NiCuAl2 intermetallic [P4/mmm, #123] | LDA | V/N: 11.8 Å³ per atom
B1 LaSe | MACE-MPA-0 (machine-learned potential) | modulus of rigidity (Hill average): 32.49 GPa | Young's modulus E in the Hill approximation: 83.93 GPa | second-order elastic constant C11: 162.3 GPa | second-order elastic constant C12: 19.69 GPa | second-order elastic constant C44: 17.99 GPa | ν (Hill average): 0.292
magnesium oxide (MgO) | r2SCAN+D4 | V/N: 9.2 Å³ per atom; vs observed: volume 9.28 Å³/atom (77 K, diffraction)
hafnium tungsten molybdenum carbide (HfWMoC3) [P3m1, #156] | revPBE | DOS within ~0.2 eV of EF: 0.473 states/eV per atom